HSE06 gives ZnSnBi2 [I-42d] (uniaxially strained by +0.75% along [001]) a mean atomic volume of 34.9 Å³ per atom.
PBE0 gives In2CrN3 [C2/m] a mean atomic volume of 11.4 Å³ per atom.
r2SCAN+SOC gives PbSnSSe [R3m] (at 0.5 GPa) a mean atomic volume of 26.8 Å³ per atom.
rVV10 gives GeSn2S5Se [P3m1] a mean atomic volume of 23.1 Å³ per atom.
SG4 predicts that GaPO4 (gallium orthophosphate) [I-4] has a mean atomic volume of 15.3 Å³ per atom. When GaPO4 (P3121) is measured, the volume is 12.74 Å³/atom (293 K, diffraction).
SOGGA predicts that BaIrAsO6 [P312] has a mean atomic volume of 14.3 Å³ per atom.
LDA gives FePt2Ni [P4/mmm] (+1% biaxial strain in the (001) plane) a mean atomic volume of 13.0 Å³ per atom.
r2SCAN predicts that Bi2O2Se (bismuth oxyselenide) [I4/mmm] (+1% equibiaxial strain in (100)) has a mean atomic volume of 18.9 Å³ per atom. As measured, unstrained Bi2O2Se (I4/mmm) has a volume of 18.49 Å³/atom (diffraction).
PET-OMat-S (machine-learned potential) predicts that La2ScZn [P4mm] has a mean atomic volume of 27.7 Å³ per atom.
LAK gives BaPdSnSi2 [I4mm] a mean atomic volume of 23.5 Å³ per atom.
PET-OMAD-S (machine-learned potential) gives RhPt [Pmmn] a mean atomic volume of 14.2 Å³ per atom.
HISS predicts that C49 titanium disilicide [Cmcm] (+2% equibiaxial strain in (100)) has a mean atomic volume of 14.2 Å³ per atom. Measurements on unstrained TiSi2 (Fddd) find a volume of 14.14 Å³/atom (diffraction).
r2SCAN+D3(BJ)-ATM gives IBr3 [P-1] (at 3 GPa) a mean atomic volume of 30.0 Å³ per atom.
rVV10 predicts that H4SnNCl3 [R3] (at 3 GPa) has a mean atomic volume of 17.3 Å³ per atom.
vdW-DF-C09 predicts that ScGaAlN3 [I4mm] (uniaxially strained by +1.6% along [001]) has a mean atomic volume of 10.0 Å³ per atom.
vdW-DF3-opt1 predicts that ordered Mg0.5Hg0.5S0.25Se0.75 [P3m1] has a mean atomic volume of 26.8 Å³ per atom.